DFT results

optB86b-vdW run on Al2AsBi2In in #156 finished: calculated band gap = 0.00 eV
AM05 run on Na2CdHfSe2Te2 in Fmm2 finished: calculated band gap = 0.79 eV
GLLB-SC run on HfPtS8Sn2 in #12, (100) in-plane biaxial strain of -1.5% finished: calculated band gap = 1.45 eV
HSE06 run on chalcopyrite MgN2Si in #122 finished: calculated band gap = 4.75 eV; vs measured: MgN2Si (wurtzite-type superstructure, orthorhombic, Pna21): band gap 5.6 eV (powder, X-ray absorption and emission spectroscopy)